Calculated properties

- ordered Mg0.25Zn0.75O(11-20) slab in R3m, 4.8 Å thick: DFT-PBEsol calculated E_gap 1.8 eV; vs measured: Mg0.25Zn0.75O (alloy, wurtzite, P63mc): band gap = 3.8 eV (film, 300 K, optical absorption)
- ZnBi(001) slab in Pbca, 12.4 Å thick: DFT-PBEsol calculated E_gap 0.0 eV
- 3C-carborundum in F-43m: HSE06@PBE calculated E_gap 2.3 eV; vs measured: band gap = 2.2 eV (3C, bulk)
- Pb3SnI8 in P2/m, sheet, 2 layers: PBE0@PBE (remark: doubtful: the step to a band edge, which was taken from another method's bands, may not hold here) calculated E_gap 3.5 eV
- Cs2Ag2TiTe4 in P4_2/mcm: DFT-HSE06 calculated E_gap 1.6 eV
- AlH3 in Pnnm, (010) surface, 11.0 Å film: DFT-PBE calculated E_gap 2.9 eV; vs measured: bulk AlH3 (R-3c): optical gap = 3.72 eV (powder, UV-vis diffuse reflectance absorption edge)
- HfTiNbN3 in I4mm, (110) surface, 4.4 Å film: DFT-PBE calculated E_gap 0.0 eV
- ordered W0.5Mo0.5 in Cmmm: optB88-vdW calculated E_gap 0.0 eV
- AlN (aluminium nitride), (10-10) face, 5.4 Å thick: DFT-PBEsol calculated E_gap 2.6 eV; vs measured: bulk AlN (P63mc): band gap = 6.19 eV (7 K)
- stishovite (SiO2) in P42/mnm, (100) surface, 10.5 Å film: revPBE calculated E_gap 4.7 eV; vs measured: bulk SiO2 (P42/mnm): optical gap = 8.75 eV (single crystal, 290 K, optical absorption threshold)
- ordered Cd0.5Hg0.5Te(11-20) slab in P3m1, 9.2 Å thick: HSEsol calculated E_gap 1.8 eV
- ScNi2Si2(100) slab in I4/mmm, 5.7 Å thick: DFT-r2SCAN calculated E_gap 0.0 eV
- hcp Ir in P63/mmc: revPBE calculated E_gap 0.0 eV; vs measured: Ir (Fm-3m): band gap = 0 eV (a metal, no gap)
- GaP (gallium monophosphide), (110) face, 7.8 Å thick: PBEsol+SOC calculated E_gap 1.2 eV; vs measured: bulk GaP (zincblende, F-43m): band gap = 2.25 eV (300 K)
- TiGeO4 in Cmmm, (010) surface, 9.8 Å film: vdW-DF2 calculated E_gap 0.6 eV
- CsK3Se5S in P1: DFT-HSE06 calculated E_gap 1.7 eV
- elemental gallium-I(010) slab, 3.9 Å thick: MS2 calculated E_gap 0.0 eV; vs measured: bulk Ga (Cmce): band gap = 0 eV (a metal, no gap)
- PbZnSSe in P63mc, (10-10) surface, 3.4 Å film: HSE06@PBE calculated E_gap 2.2 eV
- zincospiroffite (Zn2Te3O8): HSE06@PBE calculated E_gap 4.8 eV; vs measured: band gap = 3.75 eV (single crystal, optical absorption)
- rock-salt BaTe in Fm-3m, (110) surface, 10.0 Å film: DFT-HSE06 calculated E_gap 2.3 eV
- Na2PtH4 in I4/mmm: DFT-r2SCAN calculated E_gap 2.5 eV
- Al2Cu(001) slab in Immm, 12.4 Å thick: DFT-PBEsol calculated E_gap 0.0 eV; vs measured: bulk Al2Cu (Al2Cu type, I4/mcm): band gap = 0 eV (a metal, no gap)
- PtNiGe2 in P2_1/m: DFT-r2SCAN calculated E_gap 0.0 eV
- InGaTe5 in I-4: WC calculated E_gap 0.8 eV
- ScAlO3 (scandium orthoaluminate) in R3c, (11-20) face, 7.6 Å thick: DFT-PBEsol calculated E_gap 3.7 eV
- HfO2 (hafnium(IV) oxide), slab model of the (100) surface, ~8 Å thick, outermost O replaced by Se: HSE06@PBE calculated E_gap 1.7 eV
- CuZnS2 in P3m1: PBE+D4 calculated E_gap 0.0 eV
- Li3ZnSn(11-20) slab in R3m, 9.1 Å thick: DFT-PBE calculated E_gap 0.0 eV
- AlIn5As6(010) slab in Cm, 6.4 Å thick: RPBE calculated E_gap 0.6 eV
- TiNbO4 in Cmmm: DFT-HSE06 calculated E_gap 0.0 eV
- NbNO(110) slab in I4_1md, 9.7 Å thick: HSE06@PBE calculated E_gap 3.0 eV; vs measured: NbNO (P21/c): band gap = 2.1 eV (film)
- L10 iron palladium(110) slab, 3.8 Å thick: DFT-PBE calculated E_gap 0.0 eV